Calculated properties

When a 2D form of CdO is calculated with MACE-MPA-0 (machine-learned potential), the ΔHf is -0.9 eV per atom.
When tetragonal TaYO4 (P-4m2) is calculated with PBE, the ΔHf is -3.0 eV per atom. As measured, TaYO4 (M' monoclinic, P2/c) has a formation enthalpy of -2067 kJ/mol (powder, 298 K, oxide melt solution calorimetry with literature oxide enthalpies).
When orthorhombic Hf2LaNaO6 (Amm2) is calculated with MS2 (remark: doubtful: it includes the strain energy of another functional's geometry), the ΔHf is -3.2 eV per atom.
When Ga3AsSb2 (I-4m2) is calculated with PBEsol, the ΔHf is -0.2 eV per atom.
We ran PBE on trigonal ordered In0.5Ga0.5As (P3m1) and found that its ΔHf is -0.3 eV per atom.
When trigonal AlCuTe2 (P3m1) is calculated with LDA (remark: doubtful: it includes the strain energy of another functional's geometry), the ΔHf is -0.2 eV per atom.
When monoclinic ordered Sn0.75Ge0.25O2 (C2/m) is calculated with MACE-MPA-0 (machine-learned potential), the ΔHf is -1.8 eV per atom.
We ran r²SCAN on orthorhombic TiCsSSe (Pmm2) (remark: doubtful: it includes the strain energy of another functional's geometry) and found that its ΔHf is -1.2 eV per atom.
When Hf2ZrNbO8 (Pmm2) is calculated with PBEsol, the ΔHf is -3.3 eV per atom.
When LuScN2 (P4/mmm) is calculated with SevenNet-l3i5 (machine-learned potential), the ΔHf is -1.9 eV per atom.
We ran SCAN on AgSnN (P63mc) (remark: doubtful: it includes the strain energy of another functional's geometry) and found that its ΔHf is 0.4 eV per atom.
We ran PBE on trigonal Lu2NAs (P3m1) (remark: doubtful: it includes the strain energy of another functional's geometry) and found that its ΔHf is -1.0 eV per atom.
When trigonal ordered Nb0.25Ta0.75Co2 (P3m1) is calculated with LDA, the ΔHf is -0.3 eV per atom.
We ran MACE-MPA-0 (machine-learned potential) on tetragonal Au3Ni3Mn2 (P-4m2) and found that its ΔHf is 0.0 eV per atom.
We ran r²SCAN on trigonal ordered CGe2.5Si2.5 (P3m1) and found that its ΔHf is 0.4 eV per atom.
We ran r²SCAN on monoclinic PtP2 (C2/c) and found that its ΔHf is -0.7 eV per atom.
When BaReBi2 (I-4m2) is calculated with r²SCAN (remark: doubtful: it includes the strain energy of another functional's geometry), the ΔHf is 0.0 eV per atom.
When tetragonal Al4In4Mn4Gd (I4/mmm) is calculated with PBE+U, the ΔHf is -0.1 eV per atom.
When trigonal Ti3Se4Te2 (P-3m1) is calculated with PBE+D3(BJ), the ΔHf is -1.0 eV per atom.
When orthorhombic NiPdGeSi (Pmn21) is calculated with PBE, the ΔHf is -0.4 eV per atom.
When cubic Sn4Ge3C (P-43m) is calculated with PET-OMAD-S (machine-learned potential), the ΔHf is 0.3 eV per atom.
We ran PET-OMAD-S (machine-learned potential) on Zr3Si3N8 (P-6) and found that its ΔHf is -1.2 eV per atom.
We ran PBE+U on rhombohedral Fe3MnCo2O8 (R-3m) and found that its ΔHf is -1.7 eV per atom.
When monoclinic PbP (C2/m) is calculated with PET-MAD-S 1.6 (machine-learned potential) (remark: doubtful: it includes the strain energy of another functional's geometry), the ΔHf is 0.1 eV per atom.
We ran r²SCAN on monoclinic KSbSe2 (P2/c) (remark: doubtful: it includes the strain energy of another functional's geometry) and found that its ΔHf is -0.8 eV per atom.
When orthorhombic ordered AlP0.4As0.6 (Imm2) is calculated with r²SCAN, the ΔHf is -0.7 eV per atom.
When tetragonal ZrHfSr3O7 (I4mm) is calculated with PBE, the ΔHf is -3.2 eV per atom.
We ran PBE on trigonal Sn3Pd3Cu2Au4 (P3m1) and found that its ΔHf is 0.0 eV per atom.
We ran MACE-MPA-0 (machine-learned potential) on rhombohedral ordered Mg0.5Hg0.25Zn0.25Te (R3m) and found that its ΔHf is -0.6 eV per atom.
We ran LDA on cubic Mg3NH3 (Pm-3m) and found that its ΔHf is -0.7 eV per atom.
When V3AlC2 (P63/mmc) is calculated with rSCAN (remark: doubtful: it includes the strain energy of another functional's geometry), the ΔHf is -0.7 eV per atom.
We ran PBE+D3 on monoclinic Bi2Zn3S2Cl8 (C2/m) (remark: doubtful: it includes the strain energy of another functional's geometry) and found that its ΔHf is -1.0 eV per atom.